Task: estimate the HSE06 result for the (11-20) surface of PtCuAl (P-3m1) (8.5 Å film) (remark: doubtful: it includes the strain energy of another functional's geometry).
Answer: surface energy 1.45 J/m²

Q: What does PBEsol+D3 give for a neutral S vacancy in Cd2Zn3STe4 (Cm) (40-atom cell, from the pure elements) (remark: doubtful: it includes the strain energy of another functional's geometry)?
A: The formation energy is 3.09 eV.

Q: What does rVV10 give for a neutral Te monovacancy (V_Te) (6-fold site) in NbTe5 (Cmcm) (36-atom simulation cell, Nb-rich chemical potentials)?
A: The formation energy is 0.23 eV.

Q: What does PBEsol give for a slab model of the (001) surface of MgAs2 (~8 Å thick)?
A: The electron affinity is 3.63 eV.

Task: estimate the r2SCAN result for a neutral Sr monovacancy (V_Sr) in Sr2ZrAlO6 (Fm-3m) (30 atoms per supercell).
Answer: mean outward shift of the defect site's first shell of neighbours 0.057 Å and largest shift of a host atom 0.102 Å

Q: What does HSE06 give for perovskite SrIrO3?
A: The computed band gap is 0.00 eV.
Measurements on it find a band gap of 0 eV (a metal, no gap).

Q: What does HSE06 give for BaCuAs (P63/mmc)?
A: The density of states within about 0.4 eV of the Fermi level is 0.049 states/eV per atom.

Task: estimate the LDA result for Ba on the La site (Ba_La) (site 2 of 2) in La2YScO6 (R3) (1 out of 6) (remark: doubtful: it includes the strain energy of another functional's geometry).
Answer: substitution energy 4.11 eV

Q: What does r2SCAN give for a (101) slab of Ba9In4 (I4/m) (10.8 Å thick film)?
A: The mean distance to the nearest neighbour is 3.544 Å, the distance between the film's outermost nuclei is 9.444 Å and the shortest distance between two atoms is 3.443 Å.

Q: What does PBEsol give for the (311) surface of Li2O (Fm-3m) (9.7 Å film)?
A: The ionization potential is 4.18 eV.

Task: estimate the PBEsol result for the (11-20) surface of Ni3CuAl3 (R3m) (6.7 Å film).
Answer: work function 4.37 eV

Q: What does r2SCAN give for Bi on the Ti site (Bi_Ti) in TiSi2 (P3212) (1 out of 9)?
A: The density of states within about 0.4 eV of the Fermi level is 0.385 states/eV per atom.

Task: estimate the MS-PBEl result for a neutral V vacancy in Zr2VCo3 (R-3m) (24-atom cell, from the pure elements) (remark: doubtful: it includes the strain energy of another functional's geometry).
Answer: formation energy 2.34 eV

Q: What does MS1 give for Au on the In site (Au_In) in Bi2Te3-type In2Te3 (R-3m) (dopant: Au, 7.14%)?
A: The density of states within about 0.4 eV of the Fermi level is 0.371 states/eV per atom.

Task: estimate the HSE06 result for the (001) surface of YInGaN3 (P21) (10.6 Å film).
Answer: surface energy 1.48 J/m²

Q: What does r2SCAN give for PuRu2 (Fd-3m) (remark: doubtful)?
A: The density of states within about 0.4 eV of the Fermi level is 1.472 states/eV per atom, the spin polarisation near the Fermi level is 60.34 % and the largest spin moment on one atom is 4.858 μB.

Task: estimate the r2SCAN result for AgCu2Al4 (R-3m).
Answer: density of states within about 0.4 eV of the Fermi level 0.271 states/eV per atom

Task: estimate the PBEsol+DMFT result for a (110) slab of Hf4Mn (I4/m) (10.9 Å thick film).
Answer: largest lasting moment of a d shell in the paramagnet 0.231 μB, largest instantaneous moment of a d shell 1.849 μB and mass enhancement of the quasiparticles 1.080

Task: estimate the vdW-DF-C09 result for a neutral Na vacancy in NaAgF6 (R-3) (32-atom cell).
Answer: net spin moment of the cell 1 μB and largest spin moment on one atom 0.106 μB

Task: estimate the PBEsol result for Pd6CuGa5 (P2/m).
Answer: formation energy -0.57 eV per atom

Task: estimate the WC result for a neutral Br monovacancy (V_Br) in Li2ClBr (P-4m2) (32-atom simulation cell, with respect to the elemental phases) (remark: doubtful: it includes the strain energy of another functional's geometry).
Answer: formation energy 4.17 eV

Task: estimate the PBEsol result for Co2Pt (Pnma).
Answer: density of states within about 0.4 eV of the Fermi level 1.109 states/eV per atom, spin polarisation near the Fermi level -51.20 % and largest spin moment on one atom 1.794 μB

Task: estimate the r2SCAN result for a (100) slab of Mg2Zn3S4Se (Imm2) (7.8 Å thick film).
Answer: surface energy 0.53 J/m²

Q: What does N12 give for Zr3AlCN (P-3m1)?
A: The density of states within about 0.4 eV of the Fermi level is 0.381 states/eV per atom.

Q: What does TASK give for B on the Si site (B_Si) in BaAg2SiSTe3 (Cm) (1 out of 4)?
A: The computed widest gap near the Fermi level is 1.338 eV and the computed gap between filled and empty levels is 0.000 eV.

Q: What does HSE06 give for a (010) slab of LaRu2B2 (Fddd) (6.8 Å thick film)?
A: The density of states within about 0.2 eV of the Fermi level is 0.486 states/eV per atom.

Task: estimate the vdW-DF3-opt2 result for a (101) slab of BaRuP (P4/nmm) (14.9 Å thick film) (remark: doubtful: it includes the strain energy of another functional's geometry).
Answer: surface energy 1.01 J/m²

Q: What does WC give for the (311) surface of L12 Ni3Ge (Pm-3m) (6.4 Å film)?
A: The work function is 4.47 eV.

Q: What does PBEsol give for TaTi3Rh4Cu16 (P-43m)?
A: The density of states within about 0.4 eV of the Fermi level is 0.584 states/eV per atom and the energy of mixing from TaRhCu4 and TiRhCu4 in the F-43m structure is -1.379 meV/atom.

Q: What does HSE06 give for Cl on the Se site (Cl_Se) (next to 1 In and 2 Sb) in Ba2InSbSe5 (P21) (1 out of 20) (remark: doubtful: the cells may differ in a second way, such as a distortion that only some of them made, so their differences needn't come from the stated change)?
A: The computed widest gap near the Fermi level is 1.251 eV and the computed gap between filled and empty levels is 0.000 eV.
As measured, undoped Ba2InSbSe5 (Cmc21) has a band gap of 1.92 eV (powder).

Task: estimate the r²SCAN+rVV10 result for a (0001) slab of CrPt3 (P63/mmc) (6.7 Å thick film).
Answer: computed band gap 0.00 eV

Task: estimate the r2SCAN result for Pb on the Bi site (Pb_Bi) in Ba2SnBiO6 (Fm-3m) (1 out of 4).
Answer: substitution energy 0.11 eV